{"compound": "Pb3S2Se", "space_group": "C2/c, monoclinic", "system": "under biaxial strain of -2.4% in the (001) plane", "method": "HISS+SOC", "strain energy per atom [meV/atom]": 5.964, "average in-plane stress (tensile positive) [GPa]": -0.909}
{"compound": "Al2GaB2N5", "space_group": "Imm2, orthorhombic", "method": "PET-OMAD-S (machine-learned potential)", "remark": "without LO-TO splitting", "highest-frequency Γ mode without LO–TO splitting [cm⁻¹]": 1028}
{"compound": "Ir2Nb2Ca", "space_group": "I4/mmm, tetragonal", "method": "GGA-PBEsol", "formation enthalpy [eV/atom]": -0.41}
{"compound": "Zr3SiC", "space_group": "Pm-3m, cubic", "method": "SevenNet-l3i5 (machine-learned potential)", "volume per atom [Å^3/atom]": 17.8}
{"compound": "fergusonite LuNbO4", "space_group": "C2/c", "method": "GGA-PBEsol", "calculated band-gap energy [eV]": 3.55}
{"compound": "Na2SeS", "space_group": "P6_3mc, hexagonal", "method": "r²SCAN", "volume per atom [Å^3/atom]": 23.6}
{"compound": "moganite (SiO2)", "system": "under biaxial strain of -1.5% in the (100) plane", "method": "r²SCAN", "volume per atom [Å^3/atom]": 12.3, "expt.": "unstrained SiO2 (C2/c): volume = 12.67 Å³/atom (298 K, diffraction)"}
{"compound": "InBPAs", "space_group": "Pmm2, orthorhombic", "method": "r²SCAN", "volume per atom [Å^3/atom]": 19.0}